Task: estimate the DFT-r2SCAN result for RaZr₂O₅ (space group No. 12).
Answer: volume 15.5 Å³/atom

Q: What does DFT-HSE06 give for SnGe₂Si (space group No. 122)?
A: The volume is 24.7 Å³/atom.

Task: estimate the r2SCAN+rVV10 result for Sr₃Ag₂ (space group No. 148).
Answer: volume 34.9 Å³/atom
Experimentally, it has a volume of 35.54 Å³/atom (diffraction).

Task: estimate the r2SCAN+U result for NiV2O6 (space group C2/m).
Answer: volume 11.0 Å³/atom
As measured, NiV2O6 (P-1) has a volume of 10.88 Å³/atom (diffraction).